Calculated properties

In2Al3GaAs4P2 [Cm], at 4 GPa / evGW@r2SCAN / calculated energy gap 1.5 eV
InGa2AlSb4 [I-4], +1% uniaxial strain along [110] / r²SCAN / calculated energy gap 0.6 eV
SiF4 [I-43m] / r2SCAN+D3(BJ) (remark: doubtful: two programs disagree under rVV10) / cell volume per atom 15 Å^3/atom; vs experiment: volume = 15.83 Å³/atom (diffraction)
AgPSe [Pnma] / PBEsol / E_f 0.0 eV/atom
GeSb2Te4 [R3m] / r2SCAN+rVV10 (remark: without LO-TO splitting) / highest optical phonon frequency at Γ 186 cm-1; vs experiment: GeSb2Te4 (alloy, R-3m): highest zone-centre phonon = 172.5 cm⁻¹ (film, Raman scattering at 633 nm)
Mg2TiO4 [P-3m1], +3% shear strain between [1-100] and [0001] / PBEsol / static dielectric constant κ 10; vs experiment: unstrained Mg2TiO4 (phase not stated): static permittivity = 14 (ceramic, approximate value)
Sc2IrCu [Fm-3m], +0.8% biaxial strain in the (110) plane / r²SCAN / ρ_calc 8.514 g cm⁻³ / mean nearest-neighbour distance 2.782 Å / shortest center-to-vertex distance in the Sc coordination polyhedron 2.781 Å / longest Sc bond length in the first coordination shell 2.814 Å / εzz (z normal to the (110) plane) -0.790 %
Fr2LuAgI2Br4 [I4/mmm] / PBEsol / hole effective mass (harmonic mean over directions) 0.518 m0 / Γ-point frequency of the computational cell's topmost phonon branch 169.8 cm-1
Ga2SeS [R3m], +0.5% uniaxial strain along [1-100] / rVV10 / strain energy per atom 0.158 meV per atom / axial stress under uniaxial loading (tensile positive) 0.421 GPa
KScPo2 [P6_3/mmc] / r2SCANh / calculated energy gap 1.5 eV
In2Al2AsSb3 [P3m1] / vdW-DF3-opt1 / calculated energy gap 0.0 eV
LiAgAl2S4 [I-4] / vdW-DF-cx / electron effective mass 0.30 m0